Simulation summary

Crystal & Symmetry & System & Functional & Result & observed \\
\hline
Tl2Au4Se3 & Pmmn, #59 & gap: HSE06, wavelength: 589, thickness: 500 & HSE06 (with PBE's spin-orbit coupling added) & calculated difference between the minimum direct and fundamental band gaps including spin–orbit coupling 0.01 eV & - \\
monoclinic technetium(IV) oxide & - & - & r2SCAN+rVV10 & highest magnetic moment on any atom 1.14 μ_B; magnetisation μ_0M 0.00 T; energy by which FM order is favored over the best competing order -110.8 meV per magnetic atom & - \\
LuAc3Te6 & R-3c & - & r2SCAN+D4 & total magnetic moment per atom 0.00 μB/atom & - \\
Hg3O2Cl2 & P21/c & - & r2SCAN & total magnetic moment per atom 0.00 μB/atom & - \\
FeScIrO6 & P312, #149 & - & r2SCAN+U & E_form -1.87 eV/atom & - \\
Sr2MnSbO6 & I4/mmm, #139 & - & r2SCAN & average volume per atom 12.5 Å³ per atom & - \\
MgMnNi4 & F-43m & - & r2SCAN & density ρ 7.01 g/cc; signed distance to the hull of all other phases (positive above) 34 meV per atom; cohesive energy E_c 4.09 eV/atom; density of states at the Fermi level 0.74 per eV per atom & - \\
KCuSe & P6_3/mmc, #194 & - & HSE06 & calculated electronic band gap 1.41 eV & - \\
nickel monohydride & F-43m, #216 & - & r2SCAN & density ρ 7.27 g/cc; cohesive energy E_c 3.51 eV/atom; density of states at the Fermi level 0.356 per eV per atom & - \\
SbBO3 & R3c & - & rev-vdW-DF2 & E_form -1.90 eV/atom & - \\
rock-salt LaSb & Fm-3m & compare: elements & PBEsol & V_PBEsol 33.58 Å³ per atom; E_f (PBEsol) -1.255 eV/atom & volume 34.35 Å³/atom (diffraction), formation enthalpy -261.1 kJ/mol (300 K, direct-reaction isoperibol calorimetry) \\
LiBe5H11 & C222_1, #20 & - & r2SCAN & total magnetic moment per atom 0.00 μB/atom & - \\